DFT results

r2SCAN gives Ti2PdCu2 (space group Immm, orthorhombic) a largest atomic moment of 0.50 μB, a magnetisation of 0.00 T, a size of the spin polarisation at Fermi level of 0.00 % and a lead of parallel spins over the best other order of -5 meV per magnetic atom.

r2SCANh predicts that Au8Sc7VS16 (space group C2/m, monoclinic) has a largest atomic moment of 1.77 μB, a magnetisation of 0.00 T and a lead of parallel spins over the best other order of -1 meV per magnetic atom.

r2SCAN gives Ca16IrSi7O32 (space group Cm) a largest atomic moment of 0.96 μB and a magnetisation of 0.05 T.

r2SCAN predicts that Fe2Zn (space group Fmmm, orthorhombic) has a largest atomic moment of 2.84 μB, a magnetisation of 1.69 T, a size of the spin polarisation at Fermi level of 49 % and a lead of parallel spins over the best other order of 9 meV per magnetic atom.

r2SCAN predicts that Sc15ZrMo8O48 (space group P1, triclinic) (remark: the magnetic order is undecided) has a largest atomic moment of 0.48 μB, a magnetisation of 0.01 T and a lead of parallel spins over the best other order of 0.0 meV per magnetic atom.

r2SCAN gives Np2NiIr3 (space group R-3m, rhombohedral) a largest atomic moment of 3.55 μB, a magnetisation of 0.82 T, a size of the spin polarisation at Fermi level of 33 % and a lead of parallel spins over the best other order of 27 meV per magnetic atom.

In experiments on Sr2NiMoO6 (I4/m), the ordered moment is 1.92 μB (for Ni, 2 K, neutron powder diffraction). r2SCAN predicts that double perovskite Sr2NiMoO6 (space group I4/m, tetragonal) has a largest atomic moment of 1.64 μB, a magnetisation of 0.00 T and a lead of parallel spins over the best other order of -33 meV per magnetic atom.

r2SCAN gives Mn15Ni16Bi (space group Fm-3m, cubic) a largest atomic moment of 3.82 μB, a magnetisation of 2.06 T, a size of the spin polarisation at Fermi level of 57 % and a lead of parallel spins over the best other order of 20 meV per magnetic atom.

r2SCAN predicts that BaAuGa (space group P6_3/mmc, hexagonal) has a largest atomic moment of 0.11 μB, a magnetisation of 0.00 T, a size of the spin polarisation at Fermi level of 0.00 % and a lead of parallel spins over the best other order of -20 meV per magnetic atom.

r2SCAN predicts that brannerite-type MnV2O6 (remark: the magnetic order is undecided) has a largest atomic moment of 3.94 μB, a magnetisation of 0.00 T and a lead of parallel spins over the best other order of -1 meV per magnetic atom.

r2SCANh predicts that Li16Tl15MgZn16S32 (space group P1, triclinic) (remark: the magnetic order is undecided) has a largest atomic moment of 0.12 μB and a magnetisation of 0.01 T.

When Mn0.5Al0.5Ni3 (alloy, Pm-3m) is measured, the saturation moment per atom is 0.465 μB (Spontaneous magnetisation extrapolated to 0 K). r2SCAN gives MnNi6Al (space group Fm-3m, cubic) a largest atomic moment of 3.48 μB, a magnetisation of 0.82 T, a size of the spin polarisation at Fermi level of 22 % and a lead of parallel spins over the best other order of 36 meV per magnetic atom.

r2SCAN+rVV10 gives Mg3CoCr8F48 (space group P-1, triclinic) (remark: the magnetic order is undecided) a largest atomic moment of 3.05 μB, a magnetisation of 0.08 T, a size of the spin polarisation at Fermi level of 100 % and a lead of parallel spins over the best other order of -8 meV per magnetic atom.

r2SCAN gives Zr2Mn3Os (space group P6_3/mmc, hexagonal) a largest atomic moment of 3.02 μB, a magnetisation of 0.00 T, a size of the spin polarisation at Fermi level of 0.00 % and a lead of parallel spins over the best other order of -112 meV per magnetic atom.

r2SCAN+U+rVV10 predicts that MnVOF5·4H2O (space group P2_1, monoclinic) (remark: the magnetic order is undecided) has a largest atomic moment of 4.09 μB, a magnetisation of 0.00 T and a lead of parallel spins over the best other order of -1 meV per magnetic atom.

r2SCAN predicts that TaCo3Ga2 (space group P-3m1) has a largest atomic moment of 0.91 μB, a magnetisation of 0.32 T, a size of the spin polarisation at Fermi level of 47 % and a lead of parallel spins over the best other order of 49 meV per magnetic atom.